MgY2GeO6 [R-3]
functional: r²SCAN
softest optical mode frequency at q = 0 (negative if unstable): 64.91 cm⁻¹

TiN [P$\bar{6}$m2, no. 187]
functional: DFT-LDA
DOS near E$_F$ (about ±0.2 eV): 0.959 states/eV per atom
mean Fermi speed: 2.321 10⁵ m/s
DOS spin polarization near E$_F$: 4.11 %
largest atomic spin magnetic moment: 0.108 μB

ordered YSc$_{0.5}$In$_{0.5}$N$_2$ [Cmmm, no. 65], -3% uniaxial deformation along [010], cell otherwise fixed
functional: SevenNet-l3i5 (machine-learned potential)
remark: without LO-TO splitting
ω$_{max}$(Γ): 612 cm⁻¹

Mg2ZnCd2O5 [Imm2]
functional: HSE
volume: 13.5 Å3/atom

BaAgBiTe$_3$ [P2$_1$/m, no. 11]
functional: MS2
remark: doubtful: it includes the strain energy of another functional's geometry
formation energy: -0.75 eV/atom

ilmenite-type CaPbO3 [R-3]
functional: r²SCAN
conduction-band effective mass: 0.38 m_0

CaCd2Sb2 [P-3m1], at 4 GPa
functional: r²SCAN
volumetric change: -7.382 %

ordered LiMg$_{0.5}$Zn$_{0.5}$As [P$\bar{4}$m2, no. 115]
functional: r²SCAN
formation energy: -0.76 eV/atom

Hf$_2$PtNiGe$_2$ [R3m, no. 160]
functional: SCAN+rVV10
formation energy: -1.06 eV/atom

SrSnSe2 [R-3m]
functional: DFT-LDA
conduction-band effective mass: 0.19 m_0

BaCu$_2$O$_2$ [I4$_1$/amd, no. 141]
functional: LDA+U
volume: 15.5 Å3/atom
experiment: volume 16.48 Å³/atom (diffraction)

CClN [Pmmn, no. 59], P = 1.5 GPa
functional: HISS
calculated E$_g$: 7.68 eV